* Si₂GeSn (space group P3m1): r²SCAN (remark: doubtful: so small a gap may close between the k-points) computed band gap 0.07 eV
* SnTiCdMgO₆ (space group R3): HSE06 computed band gap 4.21 eV
* PbSe (space group Cmcm), isolated sheet, 3-layer: rev-vdW-DF2 computed band gap 0.97 eV [expt.: bulk PbSe (Fm-3m): band gap 0.27 eV (powder, diffuse reflectance)]
* (100)-oriented Ni₂FeMn surface (space group I4̄m2), 5.3 Å thick: r²SCAN computed band gap 0.00 eV
* (112̄0)-oriented AlGaSb₂ surface (space group P3m1), 8.8 Å thick: PBE0@PBE computed band gap 2.08 eV
* SiC₃ (space group Cc): LDA computed band gap 1.39 eV
* (001)-oriented CrB-type VB surface, 10.4 Å thick: PBEsol computed band gap 0.00 eV [expt.: bulk VB (Cmcm): band gap 0 eV (metallic, no gap)]
* (010)-oriented HfAgRbTe₃ surface (space group P2₁/m), 8.3 Å thick: HSEsol computed band gap 1.81 eV
* Sr2ZrMnO6 (space group P4/mmm): PBEsol (remark: not the ground state) computed band gap 0.00 eV
* monoclinic SnCu₂S₃: HSE06 computed band gap 0.58 eV
* In₃Sc₄YN₈ (space group Pm): PBE computed band gap 1.21 eV
* 3C-SiC (space group F4̄3m): WC computed band gap 1.28 eV [expt.: band gap 2.36 eV (3C, 298 K)]
* (100)-oriented Au₃Pd surface (space group I4/mmm), 4.1 Å thick: LDA (VWN) computed band gap 0.00 eV
* Na₄SiGeO₆ (space group Cm): PBE computed band gap 3.28 eV
* (100)-oriented GaLiSSe surface (space group Pmn2₁), 3.9 Å thick: PBE computed band gap 2.46 eV
* Al₃InMg₂O₈ (space group Cm): HSE06+D3(BJ)-ATM computed band gap 4.51 eV